Computed values

tetragonal Cd₅Se₃Te₂ (No. 119), (100) surface plane, 4.4-Å-thick slab; hybrid DFT (HSE06); calculated min. direct gap 2.515 eV; vs measured: CdSe0.6Te0.4 (hexagonal, P63mc): band gap = 1.55 eV (film, optical absorption)
triclinic BaSn₂Te₃ (No. 2), (010) surface plane, 7.0-Å-thick slab; SG4; calculated min. direct gap 0.458 eV
ZrS2I2 (C2/m), sheet, 2 layers; HSE06+D3; calculated min. direct gap 2.334 eV
CaAl2Si2-type BaMg₂As₂; hybrid DFT (HSE06); calculated min. direct gap 2.177 eV
orthorhombic In₃PAs₂ (No. 44), (100) surface plane, 4.3-Å-thick slab; WC; calculated min. direct gap 1.809 eV; vs measured: bulk In3PAs2 (alloy, F-43m): band gap = 0.7 eV (0 K, transmission edge and photoluminescence)
tetragonal Na₂HgSnSe₄ (No. 82), (100) surface plane, 13.5-Å-thick slab; hybrid DFT (HSE06); calculated min. direct gap 2.265 eV
Ca3Cu2O5 (Immm), (010) surface, 5.7 Å film; WC (remark: doubtful: the gap is so narrow that the bands may be crossed or inverted); calculated min. direct gap 0.070 eV
MgCd2Se3 (Imm2), (010) surface, 6.4 Å film; PBEsol+D3(BJ); calculated min. direct gap 1.896 eV
CsLiPbSe2 (C2/m); MS1; calculated min. direct gap 1.871 eV
monoclinic ZnWO₄ (No. 14), (010) surface plane, 7.0-Å-thick slab; hybrid DFT (HSE06); calculated min. direct gap 3.640 eV
YScInN3 (Pmmn), (010) surface, 9.4 Å film; DFT (LDA); calculated min. direct gap 1.312 eV
trigonal CaZn₂P₂ (No. 164); HSE06@PBE; calculated min. direct gap 1.876 eV
okayamalite (Ca₂B₂SiO₇), (100) surface plane, 10.6-Å-thick slab; hybrid DFT (HSE06); calculated min. direct gap 6.124 eV
cubic NaH (No. 225), (001) surface plane, 7.2-Å-thick slab; DFT-PBEsol; calculated min. direct gap 4.303 eV
monoclinic MgCd₂ZnO₄ (No. 12), (010) surface plane, 7.9-Å-thick slab; hybrid DFT (HSE06); calculated min. direct gap 1.165 eV
monoclinic Pb₆Se₅ (No. 12), (010) surface plane, 12.6-Å-thick slab; DFT-PBEsol (remark: doubtful: the gap is so narrow that the bands may be crossed or inverted); calculated min. direct gap 0.336 eV